Computed values

Task: estimate the r2SCAN+rVV10 result for RuCdKCl6 (space group P312).
Answer: calculated band gap 0.6 eV

Q: What does r2SCAN+rVV10 give for Ta4BTe4 (space group Pbam)?
A: The electron occupation of the 5d subshell per tantalum atom is 4.0, the mean energy of the filled tantalum 5d states measured from the Fermi level is -2.58 eV, the electron occupation of the 2p subshell per boron atom is 2.5, the mean energy of the filled boron 2p states measured from the Fermi level is -4.03 eV, the electron occupation of the 5s subshell per tellurium atom is 1.8 and the mean energy of the filled tellurium 5s states measured from the Fermi level is -11.21 eV.

Task: estimate the DFT (r2SCAN) result for Sc3AgO (space group Pm-3m).
Answer: reflection dip wavelength λ_dip 420 nm and dip reflectivity R_dip 32 %

Q: What does r2SCAN+rVV10 give for BaMg2P2 (space group Fddd)?
A: The rigidity modulus is 20.2 GPa, the Young modulus is 53.8 GPa, the Poisson's ratio is 0.33, the density is 3.27 g/cc, the hydrostatic bulk modulus is 53.7 GPa and the elastic anisotropy index Aᵁ is 4.6.

Task: estimate the DFT (r2SCAN) result for Bi2CuPdO6 (space group P21/c).
Answer: magnetic moment per atom 0.0 μ_B/atom

Task: estimate the r2SCAN+rVV10 result for Si6O7Cl10 (space group P2_1/m).
Answer: volume per atom 21 A^3/atom
In the lab, it shows a volume of 22.41 Å³/atom (203 K, diffraction).

Q: What does r2SCAN+rVV10 give for CaAgCsBr4 (space group P2_1/m)?
A: The energy separation ΔE to the next valence band is 0.06 eV.

Task: estimate the r2SCAN+SOC result for BiAg2SbSe4 (space group Imma).
Answer: bandgap (r2SCAN, SOC included) 0.30 eV

Task: estimate the r2SCAN+SOC result for TlSbAs2O8 (space group P-3).
Answer: bandgap (r2SCAN, SOC included) 2.75 eV

Q: What does r2SCAN shifted to the HSE06 gap give for beta-Zr2N2S?
A: The real part of the refractive index at 589 nm with the electric field perpendicular to c is 2.99 and the c-axis refractive index at 589 nm is 2.97.

Q: What does DFT (r2SCAN) give for Sr2Ni3CuAs4 (space group P-4m2)?
A: The ρλ figure of merit along the worst transport axis is 27.9 ×10⁻¹⁶ Ω m².

Task: estimate the DFT (r2SCAN) result for Ba2IrGa3 (space group P63/mmc).
Answer: electron occupation of the 5p subshell per barium atom 5.9, mean energy of the filled barium 5p states measured from the Fermi level -13.78 eV, electron occupation of the 5d subshell per iridium atom 8.2, mean energy of the filled iridium 5d states measured from the Fermi level -2.28 eV, electron occupation of the 4s subshell per gallium atom 1.3 and mean energy of the filled gallium 4s states measured from the Fermi level -5.93 eV

Task: estimate the r2SCAN shifted to the HSE06 gap result for Fe2Ge3 (space group P-4c2).
Answer: n(0) 6.06, electronic part of the relative permittivity (εel) 36.7, n at 589 nm 4.65, birefringence in the long-wavelength limit 0.019, birefringence Δn at 589 nm 0.674 and direct-transition absorption onset at α = 1 × 10⁴ cm⁻¹ 0.46 eV

Q: What does DFT (r2SCAN) give for Pd3Mg2Sb2 (space group R3m) (remark: metallic, and in good metals electrons carry most of the heat)?
A: The B/G is 3.25, the longitudinal elastic wave velocity (vl) is 4.23 km s⁻¹, the transverse elastic wave velocity vt is 1.98 km s⁻¹, the average acoustic velocity is 2.23 km s⁻¹, the Debye temperature is 249 K and the amorphous limit of the lattice thermal conductivity is 0.65 W m-1 K-1.

Q: What does DFT (r2SCAN) give for MnY3Ca3S8 (space group R-3m)?
A: The bulk modulus is 68 GPa.

Q: What does r2SCAN+rVV10 give for Ba2NaO (space group Cmme)?
A: The absorption cross section per particle volume (C_abs/V) for a small sphere immersed in water, 400 to 700 nm is 51 μm²/μm³ and the absorption cross section per particle volume (C_abs/V) for a small sphere immersed in water, 700 to 1350 nm is 22 μm²/μm³.

Task: estimate the DFT (r2SCAN) result for IrCo3Hf4 (space group R-3m).
Answer: Ir magnetic moment 0.23 μB

Q: What does DFT (r2SCAN) give for Ag6ScY5 (space group Cmmm)?
A: The E_f is -0.3 eV/atom.

Task: estimate the r2SCAN+U result for Sr5Fe4MoO15 (space group C2/m).
Answer: magnetic moment per atom 0.3 μ_B/atom

Task: estimate the r2SCAN+rVV10 result for C5H10N2O8Zn (space group P-1).
Answer: electron occupation of the 2p subshell per nitrogen atom 3.4, VBM-referenced center of mass of the occupied N 2p partial DOS -4.71 eV, electron occupation of the 1s subshell per hydrogen atom 0.4, VBM-referenced center of mass of the occupied H 1s partial DOS -6.66 eV, electron occupation of the 3d subshell per zinc atom 10 and VBM-referenced center of mass of the occupied Zn 3d partial DOS -3.37 eV

Q: What does r2SCAN shifted to the HSE06 gap give for Mg2HfSnN4 (space group P2/m)?
A: The n(0) is 2.50, the electronic part of the relative permittivity (εel) is 6.25, the n at 589 nm is 2.62, the birefringence in the long-wavelength limit is 0.161, the birefringence Δn at 589 nm is 0.198 and the V-number is 15.

Task: estimate the r2SCAN+rVV10 result for Ba2Ni2Si (space group R-3m).
Answer: d ln M/d ln V -1.37 and hydrostatic bulk modulus 26.7 GPa

Q: What does DFT (r2SCAN) give for InPd6Mg (space group I4mm)?
A: The interband imaginary permittivity ε″ at 3 eV is 10 and the interband imaginary permittivity ε″ at 5 eV is 5.1.

Task: estimate the DFT (r2SCAN) result for HgZn3S4 (space group P-43m).
Answer: bulk modulus 73 GPa